First-principles data

compound & symmetry & experimental value & functional & remark & heat of formation [eV atom⁻¹] \\
\hline
NbZr₂C₂ & Immm & - & RPA@r²SCAN & - & -0.73 \\
Pt₅Au & P-62m & - & DFT (r2SCAN) & - & 0.10 \\
FeCo₂Pb & Fm-3m & - & BEEF-vdW & - & 0.34 \\
LuSc3C3 & Cc & - & DFT (r2SCAN) & - & -0.67 \\
vanadium hemicarbide (V₂C) & P-3m1 & V2C (phase not stated): formation enthalpy -35.4 kcal/mol (298 K) & DFT-PBEsol & - & -0.54 \\
Be₃HgZn₃S₇ & R3m & - & SevenNet-0 (machine-learned potential) & - & -0.73 \\
magnesium germanium nitride (MgGeN₂) & Cm & - & vdW-DF-cx & doubtful: it includes the strain energy of another functional's geometry & -0.70 \\
Cu₂SnTe₃ & P2₁/m & Cu2SnTe3 (phase not stated): formation enthalpy -118.7 kJ/mol (298 K, EMF) & HSE06+D3(BJ) & doubtful: it includes the strain energy of another functional's geometry & -0.03 \\
1T-HfSe2 & P-3m1 & - & MS2 & doubtful: it includes the strain energy of another functional's geometry & -1.37 \\
TiMoTaSe₆ & P3m1 & - & DFT (LDA) & - & -0.82 \\
hexagonal dicobalt germanide & P6₃/mmc & - & LAK & doubtful: it includes the strain energy of another functional's geometry & 0.34 \\
Y₄CoCuPd & P2/m & - & hybrid DFT (HSE06) & - & -0.27 \\
Mg2Lu3In & Cmmm & - & MACE-MPA-0 (machine-learned potential) & - & -0.20 \\
VNi2Pb & P21/m & - & BEEF-vdW & doubtful: it includes the strain energy of another functional's geometry & 0.16 \\
BeCd₅S₆ & P3m1 & - & DFT-PBEsol & - & -0.62 \\
Nb6AlGa & Amm2 & - & DFT (r2SCAN) & - & -0.25 \\
YBiTe & P4/nmm & - & DFT (r2SCAN) & - & -1.19 \\
diindium trioxide (In₂O₃) & Cmcm & In2O3 (cubic, Ia-3): formation enthalpy -925.79 kJ/mol (298.15 K) & MACE-MPA-0 (machine-learned potential) & - & -1.57 \\
Mg₂SnSe₄ & Cmc2₁ & - & DFT (LDA) & doubtful: it includes the strain energy of another functional's geometry & -0.80 \\
Ag₄Sn₂BiSb & F222 & - & AM05 & doubtful: it includes the strain energy of another functional's geometry & 0.18 \\
Sc₂PdCu & P4/mmm & - & hybrid DFT (HSE06) & doubtful: it includes the strain energy of another functional's geometry & -0.66 \\
MgZn6S6Se & R3m & - & PBEsol+D3 & doubtful: it includes the strain energy of another functional's geometry & -0.96 \\
PdCu & R-3m & PdCu (Pm-3m): formation enthalpy -25.3 kJ/mol & DFT-PBEsol & - & -0.08 \\
VCrIr₆ & P4/mmm & - & SevenNet-l3i5 (machine-learned potential) & - & -0.36 \\
La₄InGa₃O₁₂ & P-1 & - & AM05 & doubtful: it includes the strain energy of another functional's geometry & -2.68 \\
wurtzite zinc monosulfide & P6₃mc & ZnS (zincblende, F-43m): formation enthalpy -206 kJ/mol (298.15 K) & PET-OMat-S (machine-learned potential) & - & -0.82 \\
Cu₆MgGe & P4/mmm & - & r²SCAN+rVV10 & - & -0.01 \\
Sn7Ge2Si5 & R3m & - & DFT (r2SCAN) & - & 0.13 \\
Ni₅GaSi & P4/mmm & - & TM & - & -0.37 \\
Sr3CaO & Pm-3m & - & r²SCAN+rVV10 & - & -1.03 \\
Ta₄FeCu₃ & P4/mmm & - & optB88-vdW & doubtful: it includes the strain energy of another functional's geometry & 0.10 \\
Zn₂Ga₂N₂SO & Pm & - & DFT (r2SCAN) & - & -0.80 \\